Calculated properties

With DFT (PBEsol), we obtain for neutral antisite Ir on the Co sublattice (Ir_Co) (site 2 of 2) in Co6IrNi [P-6m2, no. 187] (24 atoms/cell) a mean outward relaxation of the nearest neighbours around the defect of 0.030 Å and a greatest distance moved by any host atom of 0.042 Å.

With BLYP, we obtain for P on the O site (P_O) (site 2 of 2) in Bi2LaO6Sc [R3, no. 146] (site fraction 1/24) (remark: doubtful: it includes the strain energy of another functional's geometry) a substitution energy of 5.48 eV.

With r2SCAN meta-GGA, we obtain for AgBi6Pt [R-3, no. 148] an a of 6.945 Å and a unit cell dimension c of 16.84 Å.

With HSE06 hybrid DFT, we obtain for C on the Ge site (C_Ge) in B20 GeRu (site fraction 1/16) a calculated largest E_g near the Fermi energy of 0.507 eV and a calculated HOMO-LUMO gap of 0.507 eV. As measured, undoped GeRu (B20 cubic, P213) has a band gap of 0.15 eV (ceramic, electrical resistivity).

Calculations on Al on the Ga site (Al_Ga) in niobium gallium carbide MAX phase [P63/mmc, no. 194] (site fraction 1/8) with r2SCAN+D3(BJ) yield a density of states within about 0.4 eV of the Fermi energy of 0.372 states/eV per atom.

Calculations on Cd on the Zn site (Cd_Zn) in In2O6SiZn [R-3, no. 148] (site fraction 1/4) with r2SCAN meta-GGA yield a substitution energy of 1.14 eV.

With DFT (PBEsol), we obtain for Ta substituting for Mo (8-fold site) in V4Mo3Co [P4/mmm] (1 in 12) a density of states within about 0.4 eV of the Fermi energy of 0.963 states/eV per atom, a spin polarization ratio near the Fermi energy of 7.61 %, a total spin magnetic moment of the cell of 3.693 μ_B and a maximum local spin moment of 0.852 μ_B.

With r2SCAN meta-GGA, we obtain for CrPd8 [I4/mmm, no. 139] (remark: not the ground state) an a of 8.272 Å, a unit cell dimension c of 3.895 Å, a density of 11.26 g/cm³, an average nearest-neighbor distance ⟨d_NN⟩ of 2.731 Å and a shortest interatomic distance of 2.726 Å.

With DFT-LDA, we obtain for a (100)-oriented CuLaNiSi2 surface [P4/nmm, no. 129] (4.1 Å thick film) (remark: doubtful: it includes the strain energy of another functional's geometry) a specific surface energy of 1.57 J m⁻².

Calculations on Co substituting for Ti in Ti2InN [P63/mmc] (1 in 16) with r2SCAN meta-GGA yield an a of 3.075 Å, a unit cell dimension c of 13.93 Å, a mean dopant–neighbour distance over the 3 closest atoms of 2.199 Å and a volumetric strain based on volume per atom of -0.315 %.

With HSE06 hybrid DFT, we obtain for Ni substituting for Cu in SrYCuSeTe2 [Cmcm] (1 in 6) a calculated largest E_g near the Fermi energy of 1.257 eV, a calculated HOMO-LUMO gap of 1.257 eV, a total spin magnetic moment of the cell of 1 μ_B and a maximum local spin moment of 0.971 μ_B.

Calculations on the (001) surface of MgCuP [P4/nmm] (6.1 Å film) with PET-MAD-S 1.6 (machine-learned potential) yield a specific surface energy of 0.90 J m⁻².

With HSE06 hybrid DFT, we obtain for As on the S site (As_S) (site 2 of 3) in a sheet of ordered SnS1.2Se0.8 (site fraction 1/12) (remark: doubtful) a total spin magnetic moment of the cell of 0.000 μ_B and a maximum local spin moment of 0.000 μ_B.

With HSE06 hybrid DFT, we obtain for a neutral native Y interstitial (Y_i) in GeN8Y6Zn [P-42m, no. 111] (32 atoms/cell) (remark: doubtful: the moment doesn't fit the electron count, so bands are partly filled on this k-mesh) a calculated largest E_g near the Fermi energy of 1.234 eV, a calculated HOMO-LUMO gap of 0.000 eV, a total spin magnetic moment of the cell of 2.75 μ_B and a maximum local spin moment of 0.108 μ_B.

With r2SCAN meta-GGA, we obtain for a (010)-oriented HfSc4Y surface [Amm2, no. 38] (9.8 Å thick film) (remark: doubtful: it includes the strain energy of another functional's geometry) a specific surface energy of 1.26 J m⁻².

Calculations on ordered Ga0.75Al0.25Se [P3m1, no. 156] with r2SCAN0 yield a calculated largest E_g near the Fermi energy of 2.523 eV and a calculated HOMO-LUMO gap of 2.523 eV.

With MACE-MPA-0 (machine-learned potential), we obtain for a (10-10)-oriented Ag2BaGa4Pd surface [R-3m, no. 166] (6.3 Å thick film) a specific surface energy of 0.68 J m⁻².

Calculations on Hg2S3Zn [Cmc21, no. 36] with HSE06 hybrid DFT yield an enthalpy of formation of -0.48 eV per atom.

With DFT (PBEsol), we obtain for a (110)-oriented ordered FeGe0.5Si0.5 surface [P4/mmm, no. 123] (9.9 Å thick film) a specific surface energy of 1.61 J m⁻².

Calculations on a neutral C interstitial in CaY8 [I4/mmm] (27-atom cell, Y-rich) with DFT (PBEsol) yield a defect formation energy of -0.64 eV.

Calculations on the (010) surface of BaAs3 [P21/c] (7.8 Å film) with HSE06 hybrid DFT (remark: doubtful: the gap is so narrow that the bands may be crossed or inverted) yield a calculated min. direct gap of 0.182 eV.

Calculations on a (010)-oriented BNi2Pt surface [Cmcm, no. 63] (8.3 Å thick film) with HSE06 hybrid DFT yield a density of states within about 0.2 eV of the Fermi energy of 0.368 states/eV per atom.

With r2SCAN+rVV10, we obtain for V5Ga2Si [I4/mcm] an enthalpy of formation of -0.34 eV per atom.

Calculations on Pt3Ti2Zn2 [R-3m, no. 166] with r2SCAN+SOC yield a density of states within about 0.2 eV of the Fermi energy of 0.508 states/eV per atom.

With DFT-LDA, we obtain for Co2Ga2Sn [P-3m1, no. 164] an enthalpy of formation of -0.21 eV per atom.

With DFT (PBEsol), we obtain for a neutral missing Ge atom (v_Ge) in magnesium orthogermanate [Fddd, no. 70] (28 atoms/cell) a total spin magnetic moment of the cell of 4 μ_B and a maximum local spin moment of 0.865 μ_B.

Calculations on neutral antisite Hg on the Te sublattice (Hg_Te) (next to 1 Hg and 3 Mg) in ordered Hg0.5Mg0.5Te [R3m, no. 160] (supercell size: 28 atoms, reference: pure elements) with LAK (remark: doubtful: it includes the strain energy of another functional's geometry) yield a defect formation energy of 2.08 eV.

Calculations on the (001) surface of AuCuIn [I4/mmm] (6.8 Å film) with r2SCAN+SOC yield a calculated bandgap of 0.00 eV.

With PET-OMAD-S (machine-learned potential), we obtain for Au on the Cd site (Au_Cd) in cadmium diphosphide [Pna21, no. 33] (site fraction 1/8) a substitution energy of 0.19 eV.

With PET-OMAD-S (machine-learned potential), we obtain for Cl2In2S5Sb4Se3 [P1, no. 1] a transverse elastic wave velocity in the polycrystal of 2.183 km s⁻¹ and a Debye temperature from elastic constants of 254.4 K.

With r2SCAN meta-GGA, we obtain for Co on the Rh site (Co_Rh) (site 1 of 2) in B4Ca2NiRh4 [Fmmm, no. 69] (site fraction 1/12) a substitution energy of 1.08 eV.

Calculations on Pt substituting for Au (site 2 of 3) in Pd6Au5Zn [Immm] (10% Pt) with DFT (PBEsol) yield a density of states within about 0.4 eV of the Fermi energy of 0.771 states/eV per atom.